CSe2 (P4_2/mnm) by r²SCAN+D3(BJ) (remark: doubtful) => lattice constant a 5.778 Å, lattice constant c 5.561 Å
MgSc2Ir intermetallic (P4/mmm), +0.5% biaxial strain parallel to (110) by r2SCAN => lattice constant a 3.138 Å, lattice constant c 8.348 Å, density 6.190 g/cm³, mean distance to the nearest neighbour 2.860 Å, shortest distance from Ir to its first shell of neighbours 2.767 Å, longest distance from Ir to its first shell of neighbours 2.785 Å
Co2Ga3 (P-3m1), -1% uniaxial strain along [0001] by r2SCAN => lattice constant a 3.997 Å, lattice constant c 4.794 Å, density 8.186 g/cm³, mean distance to the nearest neighbour 2.396 Å, shortest distance from Ga to its first shell of neighbours 2.395 Å, longest distance from Ga to its first shell of neighbours 2.887 Å
chromium palladium telluride (CrPd5Te) (P4/mmm), at p = 4 GPa by r2SCAN => lattice constant a 3.940 Å, lattice constant c 7.428 Å, density 10.25 g/cm³, mean distance to the nearest neighbour 2.686 Å, shortest distance from Te to its first shell of neighbours 2.658 Å, longest distance from Te to its first shell of neighbours 2.658 Å
Tl5Br4I (C2/m), -1.5% biaxial strain parallel to (001) by r2SCAN => lattice constant a 15.56 Å, lattice constant b 4.712 Å, lattice constant c 11.96 Å, density 6.420 g/cm³, mean distance to the nearest neighbour 3.329 Å, shortest distance from Tl to its first shell of neighbours 3.306 Å
Cu5CoPd3Pt intermetallic (Pmm2) by r2SCAN => lattice constant a 2.742 Å, lattice constant b 3.463 Å, lattice constant c 13.67 Å, density 11.40 g/cm³, mean distance to the nearest neighbour 2.580 Å
iron niobium fluoride (FeNbF6) (Fm-3m), NM calculation by PBEsol => lattice constant a 7.820 Å, density 3.649 g/cm³, mean distance to the nearest neighbour 1.952 Å
C7H8O2Te (P-1), at p = 2 GPa by r²SCAN+D3(BJ) => lattice constant a 7.459 Å, lattice constant b 7.751 Å, lattice constant c 7.733 Å, density 2.474 g/cm³, mean distance to the nearest neighbour 1.200 Å, shortest distance from O to its first shell of neighbours 1.238 Å
β-PbO (Pbcm), +1.2% biaxial strain in the (100) plane by r²SCAN+rVV10 => lattice constant a 5.882 Å, lattice constant b 5.569 Å, lattice constant c 4.778 Å, density 9.473 g/cm³, mean distance to the nearest neighbour 2.231 Å, shortest distance from O to its first shell of neighbours 2.231 Å; vs measured: PbO (Pbcm): a = 5.893, b = 5.49, c = 4.753 Å (diffraction, on the paper's own axes); unstrained PbO (yellow, Pbcm): density = 9640 kg/m³, or 9.64 g/cm³ (298 K)
LaAu2AlO4 (C2/m) by HSE06 => lattice constant a 12.01 Å, lattice constant b 3.359 Å, lattice constant c 5.980 Å, density 8.669 g/cm³, mean distance to the nearest neighbour 1.997 Å, β of the conventional cell 97.87 °
Ti2Hf4SiGe3 (Amm2), uniaxially strained by +2.4% along [100] by r2SCAN => lattice constant a 3.827 Å, lattice constant b 9.679 Å, lattice constant c 9.658 Å, density 9.798 g/cm³, mean distance to the nearest neighbour 2.624 Å, shortest distance from Ge to its first shell of neighbours 2.512 Å
KSmS2 (R-3m) by PBEsol => lattice constant a 4.108 Å, lattice constant c 21.57 Å, density 4.008 g/cm³, mean distance to the nearest neighbour 2.887 Å; vs measured: a = 4.107, c = 21.76 Å (α-NaFeO2 type, X-ray diffraction)